First-principles data

Within r²SCAN-L, PtGe2 (space group Pnnm) is found to have a V/N of 18 Å3/atom. When PtGe2 (Pnnm) is measured, the volume is 17.39 Å³/atom (diffraction).

AuPt2 (space group Fd-3m) was studied in PET-OMAD-S (machine-learned potential), where its V/N equals 17 Å3/atom.

Within PBEsol+D3(BJ), AgNCO (space group P21/m) is found to have a V/N of 13 Å3/atom. Experimentally, it has a volume of 14.89 Å³/atom (diffraction).

SnTa (space group F-43m) was studied in mBEEF, where its V/N equals 30 Å3/atom.

C16H4Cl4N4 (space group P-1) (6 GPa) was studied in rVV10, where its V/N equals 10 Å3/atom. As measured, C16H4Cl4N4 (P-1) at ambient pressure has a volume of 12.89 Å³/atom (296 K, diffraction).

LaEuAg2Cu2Ge4 (space group C222) was studied in DFT (r2SCAN), where its V/N equals 19 Å3/atom.

Hg2ZnS3 (space group Cc) was studied in DFT-PBEsol, where its V/N equals 23 Å3/atom.

Within rVV10, AgH4C2N3Se2 (space group P21/c) is found to have a V/N of 14 Å3/atom.

Ga4AlNAs4 (space group R3m) was studied in hybrid DFT (HSE06), where its V/N equals 20 Å3/atom.

Within MACE-MPA-0 (machine-learned potential), Pd2Co2Hf3Si5 (space group Pmm2) is found to have a V/N of 17 Å3/atom.

Within rVV10, C10H8Cl2CuI2N2 (space group P-1) (+0.5% strain applied along the [100] axis) is found to have a V/N of 13 Å3/atom. Experimentally, unstrained C10H8Cl2CuI2N2 (P-1) has a volume of 13.66 Å³/atom (120 K, diffraction).

Ru2Mo3V4 (space group P-3m1) (2 GPa) was studied in DFT-PBEsol, where its V/N equals 14 Å3/atom.